Computed values

| Formula | Space group | Case | experimental value | Theory | Remark | Result |
|---|---|---|---|---|---|---|
| HfSi5Mo2Ru4 | I4/mmm | - | - | r²SCAN | - | ρ_calc 9.338 g/cm3; mean nearest-neighbor separation 2.562 Å; a-axis length 4.213 Å; unit cell dimension c 18.33 Å; average of the 8 shortest interatomic distances from the Hf site 2.661 Å |
| Sr2PdPtPb6 | Amm2 | lattice fixed to that of Sr2PdPtSn6 | - | PET-OMAD-S (machine-learned potential) | without LO-TO splitting | maximum zone-center phonon frequency (no LO-TO splitting) 215 cm-1 |
| LuGe2NbO8 | I-4 | - | - | CAM-B3LYP | - | calculated Eg 7.70 eV |
| Ni4CuAl3 | P4/mmm | - | - | r²SCAN | - | V/N 11.5 Å³ per atom |
| Zn5Se3STe | Cm | -1% (001) biaxial strain | - | r²SCAN | - | a-axis length 20.74 Å; unit cell dimension b 3.994 Å; unit cell dimension c 5.747 Å; ρ_calc 5.241 g/cm3; mean nearest-neighbor separation 2.419 Å; shortest S–X distance (X in the first shell) 2.338 Å |
| Mg2In2O5 | R3m | ε = +3% along [0001], all other strain components zero | - | PBEsol+D3(BJ) | - | E_strain 7.003 meV atom⁻¹; axial stress under uniaxial loading (tensile positive) 5.608 GPa |
| ordered Ga0.5Al0.5As | P3m1 | +0.5% (0001) biaxial strain | - | GFN1-xTB (tight binding) | - | V/N 23.0 Å³ per atom |
| TiNbMoSi | P4mm | - | - | HSE | - | E_f -0.43 eV per atom |
| TaP | I41md | - | - | GGA-PBEsol | - | V/N 15.4 Å³ per atom |
| Sc2S3 | Fddd | - | - | r²SCAN | - | static εr 19.5 |
| Mg3ZnZr4Bi4 | I4mm | - | - | r²SCAN | - | electronic DOS in a window of about ±0.4 eV centered on the Fermi energy 0.426 states/eV per atom |
| tetragonal SrCuO2 | - | [110]–[001] shear strain: +6.75% | - | PET-OMAD-S (machine-learned potential) | - | lowest optical-branch frequency at the BZ center (negative for an imaginary mode) 130.8 cm-1 |
| GaAlPAs | R3m | -1% strain applied along the [0001] axis | - | HSE | - | V/N 21.5 Å³ per atom |
| KAgH2F4 | I422 | - | - | r²SCAN | without LO-TO splitting | maximum zone-center phonon frequency (no LO-TO splitting) 1314 cm-1 |
| CaCdSn2O6 | Imm2 | lattice fixed to that of CaMgSn2O6 | - | r²SCAN+D3(BJ) | without LO-TO splitting | maximum zone-center phonon frequency (no LO-TO splitting) 800 cm-1 |
| Ta2W2Ti | I4mm | - | - | GGA-PBEsol | - | electronic DOS in a window of about ±0.2 eV centered on the Fermi energy 1.200 states/eV per atom; Voigt–Reuss–Hill shear modulus 59.37 GPa; E_Hill 163.2 GPa; stiffness matrix element C11 314.3 GPa; stiffness matrix element C12 170.7 GPa; stiffness matrix element C13 170.1 GPa |
| ordered AlP0.25As0.75 | P3m1 | - | - | r²SCAN | - | E_f -0.65 eV per atom |
| ordered Hg0.5Cd0.5Se | Pmc21 | - | - | HSE | - | calculated Eg 0.67 eV |
| Ir | - | +0.8% (111) biaxial strain | - | r²SCAN | - | basal-plane ρλ 3.735 10⁻¹⁶ Ω m²; bulk resistivity × MFP, c direction 3.816 10⁻¹⁶ Ω m²; E_strain 4.494 meV atom⁻¹; mean biaxial stress (tension positive) 6.198 GPa |
| Cu2ZrSe3 | C2/m | - | - | r²SCAN | - | conduction-band effective mass 0.82 m0 |
| TiO2(B) | C2/m | - | TiO2 (P42/mnm): volume 10.41 Å³/atom (diffraction) | r²SCAN | - | V/N 11.9 Å³ per atom |
| CsIO3 | R3m | - | volume 20.37 Å³/atom (296 K, diffraction) | GGA-PBEsol | - | V/N 19.7 Å³ per atom |
| SrAuH3 | R3m | - | - | GGA-PBEsol | without LO-TO splitting | maximum zone-center phonon frequency (no LO-TO splitting) 1669 cm-1 |
| Sn4S5Se3 | P3m1 | - | - | LDA | - | harmonic average of the effective mass of holes over crystal directions 0.635 m0 |
| Te | P3121 | at a pressure of 2 GPa | Te (P3121) at ambient pressure: bulk modulus 24 GPa | r²SCAN | - | bulk modulus B 34 GPa |
| AlP | P42/mnm | - | AlP (F-43m): smallest direct gap 3.62 eV | HSE | - | calculated smallest direct gap 2.599 eV |
| HfSe2 | P63mc | - | - | r²SCAN+rVV10 | without LO-TO splitting | maximum zone-center phonon frequency (no LO-TO splitting) 232 cm-1 |
| CsYTeSe | R3m | - | - | r²SCAN | - | calculated Eg 1.77 eV |
| Ca2OTe | I-42d | lattice fixed to that of Cd2OTe | - | r²SCAN+D3(BJ) | - | calculated smallest direct gap 2.722 eV |
| Ca2FeO3 | Immm | - | - | HSE | doubtful | Voigt–Reuss–Hill shear modulus 61.63 GPa; E_Hill 157.2 GPa; largest on-site spin moment 3.482 μB; ν (Hill average) 0.276; longitudinal sound speed in the polycrystalline material 7.136 km s⁻¹; aggregate shear-wave velocity VS 3.972 km s⁻¹ |
| Ba4PI2Br3 | Cm | - | - | GGA-PBEsol | - | Voigt–Reuss–Hill shear modulus 8.65 GPa; E_Hill 22.05 GPa; highest zone-center phonon frequency of the computed cell 196.1 cm-1; ν (Hill average) 0.274; longitudinal sound speed in the polycrystalline material 2.530 km s⁻¹; aggregate shear-wave velocity VS 1.411 km s⁻¹ |
| CaNbNO2 | P4mm | - | CaNbNO2 (alloy, Pnma): band gap 2.16 eV (diffuse reflectance) | DD-RSH-CAM | - | calculated Eg 4.14 eV |